Calculated properties

Within SOGGA, orthorhombic AuTi₂Zr₂ (#65) is found to have a ΔE_f of -0.18 eV per atom. Within AM05, Cu2CdSnSe4 (Pmm2) is found to have a density of states N(E) averaged over approximately E_F ± 0.2 eV of 0.091 states/eV per atom. Ti2Co4AlIr (P4/mmm) was studied in optB86b-vdW, where its density of states N(E) averaged over approximately E_F ± 0.2 eV equals 0.756 states/eV per atom. Within DFT (r2SCAN), BaIrSiO6 (P312) (+4.5% shear strain between [0001] and [11-20]) is found to have an average distance from each atom to its closest neighbor of 1.902 Å, a shortest Ba nearest-neighbour distance of 2.627 Å and a longest Ba–X distance (X = first-shell neighbor) of 2.756 Å. GdScSi (I4/mmm) (+4.5% biaxial strain in the (001) plane) was studied in DFT (PBEsol), where its a-axis length equals 4.355 Å, its c-axis lattice parameter equals 15.14 Å, its ρ equals 5.329 g cm⁻³, its average distance from each atom to its closest neighbor equals 2.926 Å, its shortest Gd nearest-neighbour distance equals 3.003 Å and its longest Gd–X distance (X = first-shell neighbor) equals 3.175 Å. Measurements on unstrained GdScSi (I4/mmm) find a = 4.234, c = 15.443 Å (powder X-ray diffraction). Within DFT (PBEsol), rhombohedral MgSnPb₃Te₅ (#160) (-3% uniaxial strain along [11-20], other dimensions held) (remark: doubtful: the gap is so narrow that the bands may be inverted) is found to have a harmonic average of the effective mass of holes over crystal directions of 0.102 m_e. monoclinic GeBiSbTe₄ (#8) (-2.4% biaxial strain in the (100) plane) was studied in r²SCAN+rVV10, where its a-axis length equals 29.46 Å, its lattice constant b equals 4.162 Å, its c-axis lattice parameter equals 7.221 Å, its ρ equals 6.878 g cm⁻³, its average distance from each atom to its closest neighbor equals 2.958 Å and its shortest Sb nearest-neighbour distance equals 2.951 Å. tetragonal WZr₄ (#87) was studied in DFT (PBEsol), where its computed band gap equals 0.00 eV. Within SevenNet-l3i5 (machine-learned potential), cubic SnCuZr₆ (#200) (+2% uniaxial strain along [111]) is found to have an atomic volume of 21.1 Å3/atom. monoclinic Nb₂Se₉ (#15) was studied in rev-vdW-DF2, where its atomic volume equals 25.5 Å3/atom. rock-salt SrO was studied in hybrid DFT (HSE06), where its Debye temperature from elastic wave velocities equals 439.4 K. Experiment gives it a Debye temperature of 438.1 K (rock salt, 298 K, from elastic constants, Hill average of single-crystal elastic constants, ultrasonic pulse). Within DFT (PBEsol), trigonal HgMnSSe (#156) (remark: not the ground state) is found to have a ρ of 6.099 g cm⁻³, an average distance from each atom to its closest neighbor of 2.445 Å, an a-axis length of 4.146 Å, a c-axis lattice parameter of 6.705 Å and a mean Mn-site bond distance (CN = 4) of 2.480 Å.